r2SCAN meta-GGA run on trigonal Al2LuYO6 (P-3m1), ε_[1-100] = +2%, uniaxial finished: a = 3.462 Å, c-axis length = 11.34 Å, ρ = 5.910 g/cm3, average nearest-neighbor distance = 1.923 Å, minimum first-shell coordination distance d_min of Al = 1.803 Å, maximum first-shell Al–neighbour separation r_max = 2.013 Å
r2SCAN meta-GGA run on orthorhombic CuIrHf (Cmcm) finished: a = 4.193 Å, length of lattice vector b = 9.088 Å, c-axis length = 5.058 Å, ρ = 14.96 g/cm3, average nearest-neighbor distance = 2.615 Å
r2SCAN meta-GGA run on orthorhombic Zn2NiIr2OsTa2 (C222), at p = 5 GPa finished: a = 5.804 Å, length of lattice vector b = 17.33 Å, c-axis length = 6.790 Å, ρ = 16.43 g/cm3, average nearest-neighbor distance = 2.635 Å, minimum first-shell coordination distance d_min of Zn = 2.619 Å
r²SCAN+D3(BJ) run on SbSe2 (C2/m) finished: a = 16.30 Å, length of lattice vector b = 4.057 Å, c-axis length = 12.17 Å, ρ = 5.670 g/cm3, average nearest-neighbor distance = 2.523 Å, interaxial angle β in the conventional cell = 125.5 deg
HSE06+D3 run on triclinic C18H4Cl4N4S4 (P-1) finished: a = 6.186 Å, length of lattice vector b = 7.922 Å, c-axis length = 10.33 Å, ρ = 1.877 g/cm3, average nearest-neighbor distance = 1.365 Å, minimum first-shell coordination distance d_min of Cl = 1.704 Å [experiment: a = 6.1, b = 7.63, c = 10.25 Å (single crystal, single-crystal X-ray diffraction, on the paper's own axes)]
DFT (PBEsol) run on rhombohedral Mn7Nb6 (R-3m) finished: a = 4.812 Å, c-axis length = 26.58 Å, ρ = 8.803 g/cm3, average nearest-neighbor distance = 2.526 Å
r2SCAN meta-GGA run on monoclinic NbV2TiO8 (P2/m), at p = 5 GPa finished: a = 4.584 Å, length of lattice vector b = 2.967 Å, c-axis length = 9.161 Å, ρ = 4.940 g/cm3, average nearest-neighbor distance = 1.933 Å, minimum first-shell coordination distance d_min of O = 1.888 Å
r2SCAN meta-GGA run on monoclinic Zn3Cd3S2Se4 (Pm), +1.6% isotropic strain within the (001) plane finished: a = 7.222 Å, length of lattice vector b = 4.157 Å, c-axis length = 10.01 Å, ρ = 5.047 g/cm3, average nearest-neighbor distance = 2.470 Å, minimum first-shell coordination distance d_min of Cd = 2.549 Å